First-principles data

| Formula | Space group | System | Method | Remark | Result | measured |
|---|---|---|---|---|---|---|
| stannite HgCu$_2$GeS$_4$ | - | - | PET-OMat-S (machine-learned potential) | - | average volume per atom 20.4 Å³ per atom | volume = 19.84 Å³/atom (diffraction) |
| tetragonal AuPd$_2$ | I4/mmm, #139 | gallium at the gold position, 1 in 9 | BEEF-vdW | - | electronic DOS in a window of about ±0.4 eV centered on the Fermi energy 1.082 states/eV per atom | - |
| V3W | Fm-3m | - | r²SCAN-L | - | electronic DOS in a window of about ±0.2 eV centered on the Fermi energy 1.423 states/eV per atom; mean carrier speed at the Fermi energy 4.167 10⁵ m/s | - |
| orthorhombic FeB$_4$(010) surface | Pnnm, #58 | 10.5 Å film | MACE-MPA-0 (machine-learned potential) | - | specific surface energy 3.07 J m⁻² | - |
| cubic PtCuSb(110) surface | F$\bar{4}$3m, #216 | 6.4 Å film | HSEsol | - | theoretical bandgap energy 0.00 eV | - |
| monoclinic V$_2$CaO$_6$ | C2/m, #12 | tungsten at the vanadium position, 1 in 6 | HSE06 hybrid DFT | doubtful: it includes the strain energy of another functional's geometry | energy of substitution 1.86 eV | - |
| rhombohedral Ga$_2$Ir$_2$Ta$_2$Zr | R$\bar{3}$m, #166 | - | OFR2 | doubtful: it includes the strain energy of another functional's geometry | formation energy -0.58 eV atom⁻¹ | - |
| tetragonal Ga$_2$Sc$_2$La(100) surface | I4/mmm, #139 | 6.6 Å film | rMS-RPBEl | doubtful: it includes the strain energy of another functional's geometry | specific surface energy 1.23 J m⁻² | - |
| orthorhombic GaMg$_2$PN$_4$ | Pmn2$_1$, #31 | - | GGA-PBEsol | - | bulk modulus K 164 GPa | - |
| tetragonal ZnAu$_2$Ni | P4/mmm, #123 | neutral gold monovacancy, 32-atom cell | r2SCAN meta-GGA | - | electronic DOS in a window of about ±0.4 eV centered on the Fermi energy 0.470 states/eV per atom | - |
| orthorhombic CrSeI | Pmmn, #59 | two-dimensional (2D) nanosheet, 2 layers | HSEsol | - | electron affinity χ 5.16 eV | - |
| tetragonal Al$_7$AgLa$_2$ | P$\bar{4}$m2, #115 | neutral aluminum self-interstitial, 30-atom cell, from the pure elements | r2SCAN meta-GGA | - | formation energy 2.82 eV | - |
| monoclinic Ga$_2$Ni$_8$Sb(001) surface | C2/m, #12 | 5.5 Å film | GGA-PBEsol | - | electronic DOS in a window of about ±0.2 eV centered on the Fermi energy 1.094 states/eV per atom | - |
| hexagonal InNb$_4$SiC$_2$ | P$\bar{6}$m2, #187 | neutral niobium on the indium site, 32-atom cell, from the pure elements | GGA-PBEsol | - | formation energy 0.89 eV | - |
| MgZrNi2Bi2 | I-42d | (110) surface, 10.9 Å film | DFT-LDA | doubtful: it includes the strain energy of another functional's geometry | specific surface energy 1.40 J m⁻² | - |
| Nb2WTiC4 | R3m | - | HSE06 hybrid DFT | - | electronic DOS in a window of about ±0.4 eV centered on the Fermi energy 0.288 states/eV per atom | - |
| monoclinic Fe$_3$Si$_4$ | C2/m, #12 | - | r2SCAN meta-GGA | - | electronic DOS in a window of about ±0.2 eV centered on the Fermi energy 0.485 states/eV per atom; spin polarization P close to the Fermi level -14.52 %; largest on-site spin moment 1.860 Bohr magnetons | - |
| trigonal Pt$_2$SnSSe$_5$ | P3m1, #156 | phosphorus at the sulfur position, 1 in 4 | r²SCAN+D3(BJ) | - | energy of substitution 0.75 eV | - |
| tetragonal CuYAs$_2$(100) surface | I4/mmm, #139 | 7.7 Å film | r2SCAN meta-GGA | - | electronic DOS in a window of about ±0.2 eV centered on the Fermi energy 0.340 states/eV per atom | - |
| monoclinic Ga$_4$InNAs$_4$(010) surface | Cm, #8 | 7.8 Å film | HISS+SOC | - | theoretical minimum direct band gap 2.061 eV | - |
| tetragonal MnGe$_2$(101) surface | I4/mcm, #140 | 13.2 Å film | MS0 | - | electronic DOS in a window of about ±0.2 eV centered on the Fermi energy 0.492 states/eV per atom; spin polarization P close to the Fermi level -9.89 %; largest on-site spin moment 3.387 Bohr magnetons | - |
| orthorhombic AlGaPdRu | Pmmm, #47 | neutral ruthenium on the aluminum site, 32-atom cell, from the pure elements | PET-OMAD-S (machine-learned potential) | - | formation energy 3.15 eV | - |
| tetragonal ordered Hf$_{0.5}$Ti$_{1.5}$Mn | P4/mmm, #123 | - | HSE06 hybrid DFT | - | theoretical bandgap energy 0.00 eV | - |
| Sc4Rh5In | P4/mmm | (110) surface, 4.5 Å film | GGA-PBEsol | - | work function φ 4.11 eV | - |